Computed values

Formula; Symmetry; System; Theory; Remark; Result; expt.
Al3 As6 Ga1 In2; P31m; -; PBEsol; without LO-TO splitting; highest-frequency Γ mode without LO–TO splitting 344 cm-1; -
Be1 Se1 Te1 Zn1; P1; -; LDA; -; mixing energy relative to BeZnTe2 and BeZnSe2 in the R3m structure 34.55 meV per atom; -
SiGe3C4; Pm; -; HSE06; -; E_f 0.94 eV/atom; -
In1 Ni1 Sn1; Ima2; -; SG4; -; density of states N(E) averaged over approximately E_F ± 0.4 eV 0.427 states/eV per atom; -
Al3 In1 Sb5 Tl1; Imm2; -; PET-OMat-S (machine-learned potential); -; mean atomic volume 33.0 Å^3/atom; -
Ti2NiB2; P4/mbm; -; PBEsol; without LO-TO splitting; highest-frequency Γ mode without LO–TO splitting 703 cm-1; -
C1 Si1 Sn6; P3m1; biaxially strained by -0.75% in the (0001) plane; PBEsol; -; lowest optical phonon frequency at Γ (imaginary shown as negative) 21.54 cm-1; -
Ni1 V2; Fmmm; -; PBEsol; -; B_0 215 GPa; -
Sc3 Sn2 Zr1; P-4m2; -; PBEsol; -; B_0 79 GPa; -
Ag3 Br4 Cs1; Pm-3m; -; LDA; -; E_f -0.56 eV/atom; -
BaSc2As2; I4/mmm; -; HSE06; without LO-TO splitting; highest-frequency Γ mode without LO–TO splitting 298 cm-1; -
Ag1 Ga1 O4 Sn1; I-4; -; r2SCAN; doubtful; low-frequency dielectric constant 8.4; -
copper metavanadate; P-1; ε_[001] = -0.5%, uniaxial; rev-vdW-DF2+U; -; highest spin moment of any atom 0.749 Bohr magnetons; CuV2O6 (P-1): ordered moment = 0.72 μB (for Cu, assuming one of two possible magnetic structures, extrapolated to 0 K, by neutron diffraction, on a powder)
Ag1 B2 Li1 O4; I-4; -; r2SCAN; -; E_f -1.96 eV/atom; -
ZrNiCuSi2; I-4m2; -1.2% uniaxial strain along [100]; r2SCAN; -; mean atomic volume 13.8 Å^3/atom; -
cubic CaSiO3 perovskite; Pm-3m; -1% uniaxial strain along [001]; HSE06; -; computed energy band gap 5.95 eV; -